Simulation summary

Crystal; Space group; Case; Method; Remark; Volume [Å³/atom]; experiment
monoclinic MnCu5; P2/m; -; MACE-MPA-0 (machine-learned potential); -; 12.4; -
alpha-Bi; -; -; PW91; -; 37.0; volume = 35.38 Å³/atom (diffraction)
orthorhombic MnFe2Co2; Fmmm; -; MACE-MPA-0 (machine-learned potential); doubtful: it relaxed to a cell whose proportions differ from the given one's by over 8%; 11.4; -
tetragonal MnPtNi6; P4/mmm; +2% [110] uniaxial strain; PBEsol; -; 11.3; -
2H-SnS2; P-3m1; +0.8% biaxial strain in the (0001) plane; PBE+D3(BJ); -; 22.7; -
hexagonal ZnS; P63/mmc; starting from the NiAs-type structure; PBE+D3(BJ); -; 16.2; ZnS (4-layer polytype, P63mc): volume = 19.81 Å³/atom (diffraction)
CuAu-ordered Al0.5Ga0.5As; -; (110) plane strained biaxially by -3%; PBE; -; 22.8; -
triclinic CdVAsO6; P-1; -; PBEsol; -; 11.6; -
orthorhombic Sr2ScNbO6; Pmm2; -; PBE; -; 13.8; -
shandite-type Ni3Sn2S2; -; under 5 GPa pressure; PBEsol; -; 15.0; Ni3Sn2S2 (R-3m) at ambient pressure: volume = 16.25 Å³/atom (diffraction)
SnSi4; R3m; -; PBEsol; -; 22.6; -
orthorhombic Pb2SnSe3; Cmmm; -; PBEsol; -; 27.8; -
orthorhombic ordered Cd0.5Zn0.5O; Pmc21; +3% [001] uniaxial strain; RPBE; -; 15.1; -
cubic InZnH3; Pm-3m; -; r²SCAN; -; 11.2; -
NiAs-type TiSb; P63/mmc; -; PET-OMat-S (machine-learned potential); -; 22.3; volume = 22.91 Å³/atom (diffraction)
orthorhombic LiHS; Pmc21; -; r²SCAN; -; 15.6; volume = 15.81 Å³/atom (diffraction)
TiRuO3; R3c; -1% uniaxial strain along [0001]; MACE-MPA-0 (machine-learned potential); -; 10.4; -
ScAlO3; C2/m; -1.6% biaxial strain in the (001) plane; PBE; -; 11.2; unstrained ScAlO3 (Pnma): volume = 9.30 Å³/atom (283 K, diffraction)
rhombohedral ScNbCS; R3m; -2.4% [0001] uniaxial strain; PET-OMAD-S (machine-learned potential); -; 13.7; -
hexagonal Zn4CrGaO7; P63/mmc; -; PBE+U; -; 11.7; -
InAlN2; P3m1; +2.25% uniaxial strain along [1-100]; PBEsol; -; 13.0; -
alpha-quartz SiO2; -; (11-20) plane strained biaxially by +1.5%; Tersoff (force field); -; 14.0; unstrained SiO2 (P3221): volume = 12.56 Å³/atom (diffraction)
tetragonal KMgAs; P4/nmm; (100) plane strained biaxially by -3%; PET-OMAD-S (machine-learned potential); -; 25.1; -
rhombohedral ZrTi3MoN5; R3m; (0001) plane strained biaxially by -1.6%; PET-OMat-S (machine-learned potential); -; 10.0; -
tetragonal Fe2Si5; P4/mmm; (001) plane strained biaxially by -1.5%; PET-OMAD-S (machine-learned potential); -; 12.6; -
monoclinic Sr2MgB2S6; C2/m; -; PBEsol; -; 20.5; -
trigonal ordered Sn0.5Si0.5C; P3m1; -; SevenNet-l3i5 (machine-learned potential); -; 13.2; -
rock-salt GaN; Fm-3m; -; GFN1-xTB (tight binding); -; 11.0; GaN (P63mc): volume = 11.52 Å³/atom (diffraction)
Cs6CoZnCl10; I-42m; -0.8% uniaxial strain along [110]; PET-OMat-S (machine-learned potential); -; 36.5; -
rhombohedral ScInGa2O6; R3; R3 chemical order, 100% hetero-pairs; PET-OMat-S+D3(BJ) (machine-learned potential); -; 11.0; -
CsRbSn2Br6; P4/mmm; -; PBE; -; 41.0; -
rhombohedral TiCo3O6; R3; -; PBE; -; 9.4; -